Computed values

Crystal & Symmetry & Case & Functional & Remark & Result & measured \\
\hline
GeS2 & P42/mnm & - & r2SCAN+D3(BJ) & - & calculated band gap 0.00 eV & GeS2 (phase not stated): band gap = 3.4 eV \\
Cu3Zn & P63/mmc & - & PBEsol & - & phonon-limited resistivity at 300 K 3.0 μΩ cm & - \\
Cs3Au2I & Immm & uniaxially strained by -3% along [001], zero transverse strain & TASK & - & calculated smallest direct gap 4.888 eV & - \\
SrPdP & I41md & uniaxially strained by -0.5% along [100] & LDA & - & density of states within about 0.2 eV of the Fermi level 0.411 states/eV per atom; energy relative to the unstrained cell 0.162 meV/atom; uniaxial stress, positive in tension -0.494 GPa & - \\
ordered AlAs0.25P0.75 & P3m1 & - & PBEsol & - & elastic constant C13 43.23 GPa; elastic constant C33 165.1 GPa; elastic constant C44 34.37 GPa; Poisson's ratio (Hill average) 0.281; Vickers hardness (empirical estimate) 6.408 GPa; longitudinal speed of sound in a polycrystal 7.165 km/s & - \\
Na2MgCl4 & Cmmm & - & r2SCAN+D3(BJ) & - & highest zone-centre vibration of the computed cell 307.8 cm⁻¹ & - \\
Rb2Zn2OSeS & Cm & - & GAM & - & energy of formation -0.95 eV/atom & - \\
Mn3Ni & Pm-3m & - & RPA@PBEsol & doubtful: it includes the strain energy of another functional's geometry & energy of formation 0.05 eV/atom & - \\
LaSeO3F & P21/m & - & r²SCAN & without LO-TO splitting & top optical phonon 845 cm-1 & - \\
Mn5Ge & P-3m1 & - & optPBE-vdW & doubtful & energy of formation -0.01 eV/atom & - \\
BaSe3 & P-421m & - & HISS & - & calculated band gap 2.33 eV & band gap = 1.6 eV (powder, optical absorption edge) \\
Ca2AuP & Fm-3m & - & PET-MAD-S 1.6 (machine-learned potential) & - & energy of formation -1.02 eV/atom & - \\